Zr2FeN (P21/m) was studied in r²SCAN, where its volume per atom equals 15.2 Å³/atom. AgCuPdO2 (P1) was studied in r²SCAN, where its volume per atom equals 12.9 Å³/atom. As3Sc3Sr (C2/m) was studied in r²SCAN, where its volume per atom equals 23.7 Å³/atom. Al2As4BeGe2 (I41/amd) was studied in r²SCAN+rVV10, where its volume per atom equals 21.6 Å³/atom. Al4C2Ge (P-3m1) was studied in r²SCAN, where its volume per atom equals 15.2 Å³/atom. LaWO5 (P-1) was studied in r²SCAN+rVV10, where its volume per atom equals 13.1 Å³/atom. Within r²SCAN, ordered In0.25Al0.75N (Pc) is found to have a volume per atom of 11.5 Å³/atom. Within r²SCAN+U+rVV10, V2WO7 (P21) is found to have a volume per atom of 10.6 Å³/atom. Within r²SCAN, N3TaZr (Pnma) is found to have a volume per atom of 11.5 Å³/atom. Within r²SCAN+U, Cu2MoO5 (Cmce) is found to have a volume per atom of 13.5 Å³/atom. AlNiZn2 (Pm) was studied in r²SCAN, where its volume per atom equals 13.2 Å³/atom. When CaCO3 (R-3c) is measured, the volume is 12.26 Å³/atom (diffraction). calcium carbonate (CaCO3) (R3m) was studied in r²SCAN, where its volume per atom equals 11.3 Å³/atom.